Formula & Symmetry & Case & Method & Remark & Result & lab value \\
\hline
Ga$_4$PAs$_3$ & No. 156 & - & hybrid DFT (HSE06) & - & computed E$_{gap}$ 1.50 eV & Ga4PAs3 (alloy, F-43m): band gap 1.72 eV (film, photoluminescence) \\
HfAu & P4/nmm & - & MACE-MPA-0 (machine-learned potential) & - & softest optical mode frequency at q = 0 (negative if unstable) 94.03 cm-1 & - \\
Mg$_2$ZnO$_3$ & No. 12 & - & Hartree-Fock & - & V/N 9.4 Å³/atom & - \\
LiZrAsO$_5$ & No. 15 & - & SevenNet-0 (machine-learned potential) & - & V/N 14.0 Å³/atom & - \\
Sc2Zn3Al & Cm & - & DFT (r2SCAN) & - & crystallographic density D$_x$ 4.958 g/cm^3; mean nearest-neighbour distance 2.638 Å; length of lattice vector a 9.871 Å; lattice constant b 4.319 Å; lattice constant c 6.504 Å; β (conventional cell) 130.9 ° & - \\
BeTe & No. 136 & - & SevenNet-l3i5 (machine-learned potential) & - & V/N 23.9 Å³/atom & - \\
Fe8Co2SnSi & I4/mmm & - & DFT (r2SCAN) & - & crystallographic density D$_x$ 8.050 g/cm^3; mean nearest-neighbour distance 2.498 Å; length of lattice vector a 4.223 Å; lattice constant c 16.46 Å; average of the 14 shortest interatomic distances from the Si site 2.698 Å & - \\
Li$_2$SiO$_3$ & No. 9 & - & DFT (r2SCAN) & - & V/N 9.8 Å³/atom & Li2SiO3 (Cmc21): volume 9.83 Å³/atom (298 K, diffraction) \\
Li$_2$CrOBr$_5$ & No. 8 & - & r²SCAN+rVV10 & - & maximum local spin moment 1.196 μ_B & - \\
Sc$_2$PbTiO$_6$ & No. 146 & - & DFT (r2SCAN) & - & directionally averaged hole effective mass (harmonic mean) 7.494 m₀ & - \\
Mg4ZnO5 & I4/mmm & +1.2% biaxial strain in the (001) plane & DFT-PBEsol & - & computed E$_{gap}$ 2.68 eV & - \\
TaVSi4 & Cm & - & rev-vdW-DF2 & doubtful: it includes the strain energy of another functional's geometry & enthalpy of formation -0.07 eV per atom & - \\
TaMoN$_2$ & No. 36 & - & DFT-PBEsol & without LO-TO splitting & highest optical phonon frequency at Γ 606 cm-1 & - \\
Bi$_2$Se$_3$ & No. 11 & - & DFT-PBEsol & doubtful & average high-frequency dielectric constant 16.25; mean long-wavelength refractive index 4.032 & Bi2Se3 (R-3m): electronic permittivity 29 (single crystal, in the basal plane, infrared optics) \\
AlB2N3 & Cm & at 5 GPa & rev-vdW-DF2 & without LO-TO splitting & highest optical phonon frequency at Γ 1313 cm-1 & - \\
CaPbCdO2ICl & Cm & - & r²SCAN+rVV10 & - & V/N 22.7 Å³/atom & - \\
KTaO$_3$ & No. 65 & - & SevenNet-0+D3(BJ) (machine-learned potential) & - & V/N 13.6 Å³/atom & KTaO3 (Pm-3m): volume 12.69 Å³/atom (298 K, diffraction) \\
Nb5Mo3 & P4/mmm & -2% biaxial strain in the (100) plane & HISS & - & computed E$_{gap}$ 0.00 eV & - \\
Fe$_9$Al$_2$Zn & No. 164 & - & MACE-MPA-0 (machine-learned potential) & - & V/N 12.0 Å³/atom & - \\
CsC2 & I4/mmm & - & hybrid DFT (HSE06) & - & N(E) within ~0.2 eV of E$_F$ 0.547 states/eV per atom; average Fermi velocity 4.310 10⁵ m/s & - \\
Mg$_3$Pt$_6$CoNi$_2$ & No. 12 & - & GAM & doubtful: it relaxed to a cell whose proportions differ from the given one's by over 8% & V/N 14.8 Å³/atom & - \\
Zr3Ru2NbN6 & P3m1 & - & hybrid DFT (HSE06) & - & N(E) within ~0.4 eV of E$_F$ 0.172 states/eV per atom & - \\
TaPt & No. 129 & - & optB88-vdW & without LO-TO splitting & highest optical phonon frequency at Γ 174 cm-1 & - \\
monoclinic NO2 & P21/c & at 2 GPa & PET-MAD-S 1.6+D3(BJ) (machine-learned potential) & - & softest optical mode frequency at q = 0 (negative if unstable) 68.27 cm-1 & - \\
SnGeSeTe & No. 160 & under biaxial strain of +1.5% in the (0001) plane & PET-OMAD-S (machine-learned potential) & - & strain energy 2.748 meV per atom; avg. in-plane stress (+ = tension) 1.046 GPa & - \\
Ba$_2$AuCu$_2$ & No. 166 & - & DFT (LDA) & doubtful & N(E) within ~0.2 eV of E$_F$ 0.722 states/eV per atom & - \\
Cr3Si-type Ti$_3$Pt & - & under biaxial strain of +2% in the (111) plane & DFT (LDA) & - & V/N 15.3 Å³/atom & unstrained Ti3Pt (Pm-3n): volume 15.91 Å³/atom (diffraction) \\
hcp Ir & - & under biaxial strain of +3.6% in the (11-20) plane & PBEsol+SOC & - & V/N 14.8 Å³/atom & unstrained Ir (Fm-3m): volume 14.15 Å³/atom (diffraction) \\
K$_2$TeCl$_4$ & No. 139 & - & DFT (r2SCAN) & - & directionally averaged hole effective mass (harmonic mean) 2.838 m₀ & - \\
InAl$_3$P$_3$As & No. 38 & - & hybrid DFT (HSE06) & - & crystallographic density D$_x$ 3.383 g/cm^3; mean nearest-neighbour distance 2.397 Å; length of lattice vector a 3.981 Å; lattice constant b 7.965 Å; lattice constant c 11.26 Å; Al–neighbour distance averaged over the 4 closest atoms 2.410 Å & - \\
TiIrZnAl & No. 216 & - & PET-OMat-S (machine-learned potential) & - & bulk modulus B$_0$ 166 GPa & - \\
HfVSe$_4$ & No. 10 & - & HSE06+D3(BJ) & - & N(E) within ~0.2 eV of E$_F$ 0.232 states/eV per atom; spin polarization ratio near the Fermi energy 42.47 %; VRH shear modulus G 22.67 GPa; Hill Young's modulus E$_H$ 58.23 GPa; maximum local spin moment 1.647 μ_B; VRH Poisson's ratio 0.284 & - \\